Simulation summary

Compound; Space group; Case; Method; Remark; Result; observed
LiAgGa2; Fm-3m, #225; -; GGA-PBE; -; formation enthalpy -0.18 eV atom⁻¹; -
calcite-type chromium orthoborate; -; -; PET-OMat-S (machine-learned potential); -; volume per atom 9.1 A^3/atom; volume 8.59 Å³/atom (diffraction)
InAuP2; R3m, #160; -; GGA-PBEsol; -; "D_calc 6.768 g cm⁻³; mean nearest-neighbor separation 2.431 angstrom; a 4.014 angstrom; c 19.71 angstrom; Au-site bond length averaged over the 4 nearest neighbours 2.406 angstrom"; -
HfZrCN; R3m, #160; (0001) biaxial strain, ε = -2%; GGA-PBE; doubtful: the k-mesh, or the interpolation on it, may be too coarse; "DOS within ~0.2 eV of EF 0.246 states/eV per atom; mean carrier speed at the Fermi energy 8.300 10⁵ m/s"; -
Ag2CuSn; Pmn21, #31; (100) biaxial strain, ε∥ = +1.6%, ε⊥ = 0; DFT-LDA; -; calculated band gap Eg 0.00 eV; -
TaW4Mo3; Cmmm; +2% uniaxial strain along [010]; EAM (force field); -; "E_strained − E_unstrained 6.808 meV/atom; σ_uniaxial (tensile > 0) 6.832 GPa"; -
MoSeTe; R3m, #160; -; PET-OMat-S+D3(BJ) (machine-learned potential); -; formation enthalpy -0.46 eV atom⁻¹; -
B2 AuCd; -; (110) biaxial strain, ε = -0.5%; r2SCAN meta-GGA; -; "D_calc 13.64 g cm⁻³; mean nearest-neighbor separation 2.893 angstrom; distance from gold to the closest atom in its first coordination shell 2.893 angstrom; d_max from Au to its first coordination shell 2.912 angstrom; relative change in the (110) interplanar spacing 0.463 %"; unstrained AuCd (trigonal, P31m): density 14.02 g/cm³ (298 K, X-ray density, X-ray diffraction)
ordered SnS1.5Se0.5; P3m1, #156; -; r2SCAN meta-GGA; doubtful: it includes the strain energy of another functional's geometry; formation enthalpy -0.48 eV atom⁻¹; -
scandium(III) iodide; P-31m, #162; -; rev-vdW-DF2; -; formation enthalpy -1.62 eV atom⁻¹; ScI3 (R-3): formation enthalpy -531.7 kJ/mol (298 K)
SnGeO2; Cmc21; -; GGA-PBE; -; calculated band gap Eg 1.47 eV; -
CdCl2-type cobalt dichloride; R-3m, #166; -1.6% uniaxial strain parallel to [11-20]; vdW-DF-C09; without LO-TO splitting; highest Γ-point phonon frequency 279 1/cm; -
ordered W0.5Mo0.5O2; P-6m2, #187; (0001) biaxial strain, ε = -3%; DFT-LDA; -; "hole effective mass (harmonic mean over directions) 0.531 m₀; E_strained − E_unstrained 49.70 meV/atom; average in-plane normal stress (+ tensile, − compressive) -25.09 GPa"; -
ordered SrHf0.5Zr0.5N2; C2/m, #12; +4.5% uniaxial strain parallel to [100]; PET-OMat-S (machine-learned potential); -; volume per atom 15.0 A^3/atom; -
Nb3CN2; Pmmn, #59; -; PET-OMAD-S (machine-learned potential); -; formation enthalpy -1.02 eV atom⁻¹; -
half-Heusler ScAuSn; F-43m; +3% uniaxial strain along [001]; r2SCAN meta-GGA; -; lowest Γ-point phonon frequency excluding acoustic modes (imaginary reported as negative) 145.2 1/cm; -
In2O3; Pbca; +0.75% shear strain between [100] and [001]; r2SCAN meta-GGA; -; "mean nearest-neighbor separation 2.128 angstrom; distance from oxygen to the closest atom in its first coordination shell 2.108 angstrom; d_max from O to its first coordination shell 2.283 angstrom"; -
HfTi2SiO8; Pm; +1.5% uniaxial strain along [010]; r2SCAN meta-GGA; -; volume per atom 10.3 A^3/atom; -
In4P3Cl3; P-1, #2; (001) biaxial strain, ε = -1%; PBE+D3(BJ); -; "a 4.105 angstrom; b lattice parameter 6.734 angstrom; c 8.773 angstrom; D_calc 4.519 g cm⁻³; mean nearest-neighbor separation 2.539 angstrom; distance from chlorine to the closest atom in its first coordination shell 2.607 angstrom"; -
ordered In0.25Ga0.75Se; P3m1, #156; (0001) biaxial strain, ε = +2%; revPBE+D3(BJ); -; calculated band gap Eg 0.24 eV; -
VS2; -; sheet, +2% biaxial strain in its plane; r2SCAN meta-GGA; without LO-TO splitting; highest Γ-point phonon frequency 428 1/cm; -
Ca2Fe7AsP3; Pmn21, #31; -; GGA-PBE; -; volume per atom 14.4 A^3/atom; -
BiSbSe2Te; R3m, #160; (0001) biaxial strain, ε = +1.2%; PET-OMAD-S+D3(BJ) (machine-learned potential); -; volume per atom 27.4 A^3/atom; -
MgGeO2; Cm; -; rev-vdW-DF2; -; volume per atom 12.1 A^3/atom; -
Ag2CuAl2; R3m, #160; -; EAM (force field); -; bulk modulus K 105 GPa; -
dipalladium silicide; Fm-3m, #225; (001) biaxial strain, ε = +1%; PET-OMat-S (machine-learned potential); -; volume per atom 15.8 A^3/atom; unstrained Pd2Si (P-62m): volume 13.94 Å³/atom (diffraction)
Sc2AlN3; P-3m1; -0.8% uniaxial strain along [0001]; GGA-PBEsol; -; "a 3.083 angstrom; c 7.425 angstrom; D_calc 4.319 g cm⁻³; mean nearest-neighbor separation 2.152 angstrom; distance from aluminum to the closest atom in its first coordination shell 2.101 angstrom; d_max from Al to its first coordination shell 2.101 angstrom"; -
Ba2TiRuO6; P4/mmm, #123; -; GGA-PBE; -; "D_calc 6.581 g cm⁻³; mean nearest-neighbor separation 2.172 angstrom; a 4.019 angstrom; c 8.118 angstrom; Ba-site bond length averaged over the 12 nearest neighbours 2.851 angstrom"; -
Ag2Se; P212121; +1.5% biaxial strain in the (001) plane, other dimensions held; DFT-LDA; doubtful: it relaxed to a cell whose proportions differ from the given one's by over 8%; "E_strained − E_unstrained 5.210 meV/atom; average in-plane normal stress (+ tensile, − compressive) 2.857 GPa"; -
Sr2MgWO6; I4/m; -3% biaxial strain in the (001) plane; revPBE+SOC; doubtful; CBM effective mass 1.43 m₀; -
IrCo3; Cmmm, #65; -; GGA-PBEsol; -; volume per atom 11.5 A^3/atom; -
ordered KTa0.5Nb0.5O3; Fm-3m, #225; -; r2SCAN meta-GGA; doubtful: it includes the strain energy of another functional's geometry; formation enthalpy -2.88 eV atom⁻¹; -